First-principles data

Task: estimate the an independent-particle absorption spectrum (r2SCAN+rVV10, shifted to HSE06's gap) result for KCdSb (No. 194).
Answer: birefringence at 589 nm 0.607, real refractive index (589 nm) 3.30 and theoretical energy of the absorption threshold above the fundamental gap 0.02 eV

Q: What does r2SCAN+rVV10 give for TlPd₂Se₃ (No. 164)?
A: The net magnetic moment μ is 0.00 μB/atom.

Task: estimate the PBEsol, harmonic result for Mo₅Re₃ (No. 115).
Answer: lowest Γ-point optical phonon frequency (PBEsol, negative if imaginary) 96 cm⁻¹, GGA-PBEsol frequency of the top Gamma-point phonon excluding the LO shift 274 cm⁻¹, PBEsol frequency of the softest cell-doubling mode (negative values denote imaginary modes) 73 cm⁻¹, largest imaginary phonon frequency from PBEsol (shown as negative, 0 if none) 0 cm⁻¹, upper edge of the PBEsol phonon spectrum 283 cm⁻¹ and mean vibrational frequency calculated with the PBEsol functional 160 cm⁻¹

Task: estimate the r²SCAN result for a neutral Ag vacancy in chalcopyrite AgGaS2 (I-42d) (Ag-rich).
Answer: ΔE_f 1.03 eV

Q: What does r2SCAN, from the optical spectrum give for PdHg₂ (No. 123)?
A: The Drude plasma frequency is 6.04 eV.

Task: estimate the r²SCAN result for Ca3Ni2N3 (I4/mmm).
Answer: net magnetic moment μ 0.00 μB/atom

Task: estimate the r2SCAN+rVV10 with independent particles and G0W0's gap result for antimony telluride iodide (SbTeI) (No. 12).
Answer: ε_∞ (IPA) 11.23, variation of the optical absorption onset with polarisation 0.20 eV and maximum theoretical power conversion efficiency (PCE) of a solar absorber layer 500 nm thick 18.2 %

Q: What does HSE06 give for Cs₂In₂(Te₄O₁₀)(TeO₃)₂ (No. 2)?
A: The electronic dielectric constant is 3.26, the minimum optical phonon frequency at q = 0 is 25 cm⁻¹ and the maximum phonon frequency ω_max at Γ (with NAC) is 820 cm⁻¹.

Task: estimate the PBEsol result for CaCdSn₂ (No. 123).
Answer: average volume per atom 24.7 Å3/atom

Task: estimate the r²SCAN result for Mg3Co(CN)3 (P63/m).
Answer: ρ_calc 2.90 g cm⁻³, ΔE vs. competing phases 401 meV atom⁻¹ and E_coh per atom 4.88 eV/atom

Q: What does r²SCAN give for CaAu2Si2 (I4/mmm)?
A: The formation energy from the elements is -0.51 eV/atom.

Q: What does r²SCAN give for TiReTc (No. 156)?
A: The net magnetic moment μ is 0.00 μB/atom.

Q: What does r²SCAN give for Er₂AlGe₂ (No. 127) (remark: 4f moments left out)?
A: The net magnetic moment μ is 0.00 μB/atom.

Task: estimate the r²SCAN result for Pb₂LuSbO₆ (No. 12).
Answer: average volume per atom 14.0 Å3/atom

Task: estimate the anisotropic Eliashberg theory in PBEsol result for Cu₂ScS₄ (No. 164).
Answer: superconducting transition temperature from anisotropic Eliashberg theory 0.0 K

Q: What does r2SCAN+rVV10 give for NaCuTe (No. 187)?
A: The ρ_calc is 4.89 g cm⁻³, the ΔE vs. competing phases is 57 meV atom⁻¹ and the E_coh per atom is 3.13 eV/atom.

Experimentally, CaSn2F6 (P-1) has a volume of 16.73 Å³/atom (diffraction).
Q: What does r2SCAN+rVV10 give for CaSn₂F₆ (No. 1)?
A: The average volume per atom is 15.1 Å3/atom.

Task: estimate the r²SCAN result for ScZrAl₄ (No. 166).
Answer: ρ_calc 3.81 g cm⁻³, ΔE vs. competing phases -5 meV atom⁻¹, E_coh per atom 4.59 eV/atom and density of states at the Fermi level 0.32 per eV per atom

Task: estimate the HSE06 result for Li₂TiS₃ (No. 12).
Answer: theoretical E_g^dir 1.75 eV

Task: estimate the PBE, for the best-conducting or the mean polarisation result for CaMg2 (P63/mmc) (wavelength: 250, thickness: 10).
Answer: lowest plasmon energy ħω_p (highest-conductivity or averaged polarization) 9.68 eV

Q: What does r2SCAN+D4 give for AlTeBr₃Cl₄ (No. 160)?
A: The formation energy from the elements is -1.08 eV/atom.

Task: estimate the r²SCAN result for layered polysilane (SiH).
Answer: theoretical E_g^dir 2.54 eV

Q: What does r²SCAN give for potassium tetrathioantimonate (K₃SbS₄) (No. 161)?
A: The theoretical band gap is 2.67 eV.

Q: What does PBEsol give for ErGa₃ (No. 221)?
A: The full-QHA α_V/3 at 300 K (PBEsol) is 19.6 10⁻⁶/K and the proportion of the expansion from γ > 0 modes offset by γ < 0 modes at 300 K in PBEsol is 0.0 %.